DFT results

Calculations on Ag6AlIn (P-6m2) with DFT-r2SCAN yield an electrical resistivity at 300 K of 7 uOhm cm.
Experimentally, Sr2Cu2ZnO2Se2 (I4/mmm) has a band gap of 2.2 eV. Calculations on Sr2Cu2ZnO2Se2 (I4/mmm) with HISS yield a calculated minimum vertical band gap of 2.512 eV.
With DFT-PBEsol, we obtain for Be2Li2PSb (P4mm) (constrained to the Li2Be2PAs lattice) (remark: doubtful) a static dielectric constant of 15.
Calculations on BaSiSnZn2 (I4mm) (constrained to the BaZn2AlSn lattice) with optPBE-vdW yield a DOS within ~0.2 eV of E_F of 0.265 states/eV per atom.
As measured, SbSeBr (Pnma) has a density of 5.57 g/cm³ (298 K, X-ray). With rev-vdW-DF2, we obtain for SbSeBr (antimony selenobromide) (P63mc) a density ρ of 5.157 g/cc, a mean nearest-neighbor separation of 2.876 Å, a lattice parameter a of 4.041 Å, a length of lattice vector c of 12.78 Å and an avg. NN distance at the Br site (3 neighbors) of 3.032 Å.
With DFT-HSE06, we obtain for CuFeHf2 (Fm-3m) a calculated band gap E_g of 0.0 eV.
With WC, we obtain for MoPt4 (I4/m) (+1% biaxial strain parallel to (001)) a DOS within ~0.2 eV of E_F of 0.929 states/eV per atom.
With MACE-MPA-0 (machine-learned potential), we obtain for Sr2NbO4 (I4/mmm) a Hill shear modulus of 50.98 GPa, a VRH-averaged elastic modulus E of 133.7 GPa, an elastic stiffness coefficient c11 of 226.7 GPa, an elastic stiffness coefficient c12 of 45.35 GPa, an elastic stiffness coefficient c13 of 78.87 GPa and an elastic stiffness coefficient c33 of 201.0 GPa.